Simulation summary

| crystal | space group | case | functional | result | experiment |
|---|---|---|---|---|---|
| CdBa2O3 | I4/mmm | - | HSE12 | calculated smallest direct gap 3.847 eV; hole mass (harmonic mean over directions) 1.014 m_e | - |
| C10H6Ga2F4N4 | C2/m | +3% [001] uniaxial strain, lateral dimensions fixed | HSE06+D3(BJ) | calculated smallest direct gap 5.064 eV | - |
| Li2Ba2SbBi | P-6m2 | - | DFT-PBEsol | calculated smallest direct gap 0.696 eV | - |
| AuSr2AsO6 | C2/m | +1.5% (010) biaxial strain, out-of-plane dimension fixed | DFT (LDA) | calculated smallest direct gap 1.435 eV | - |
| B1 sodium chloride | - | biaxially strained by +0.75% in the (110) plane | HSE06@PBE | calculated smallest direct gap 6.393 eV | unstrained NaCl (rock-salt, Fm-3m): band gap = 8.5 eV (approximate) |
| C6H14Se5 | C2 | at p = 3 GPa | MS-B86bl | calculated smallest direct gap 3.419 eV | - |
| rocksalt cadmium oxide | - | biaxially strained by -2% in the (001) plane | DFT-HSE06 | calculated smallest direct gap 2.312 eV; energy relative to the unstrained cell 7.266 meV/atom; mean in-plane stress, positive in tension -4.706 GPa | unstrained CdO (Fm-3m): smallest direct gap = 2.28 eV |
| Li5PO5 | C2/m | - | r²SCANh | calculated smallest direct gap 5.317 eV | - |
| SrBaS2O8 | P-3m1 | - | DD-r²SCANH | calculated smallest direct gap 9.234 eV | - |
| PbMg2Cl6 | P-31m | biaxially strained by -1.5% in the (0001) plane | DFT-PBEsol | calculated smallest direct gap 4.158 eV | - |
| BiSeBr | P21/m | on the lattice of BiSeCl | HSE06+D3 | calculated smallest direct gap 2.144 eV | BiSeBr (Pnma): smallest direct gap = 1.54 eV (film, room-temperature photoluminescence peak) |
| C6H3Cl3 | C2/c | at p = 4 GPa | HSE06+D3 | calculated smallest direct gap 4.228 eV; hole mass (harmonic mean over directions) 1.384 m_e | - |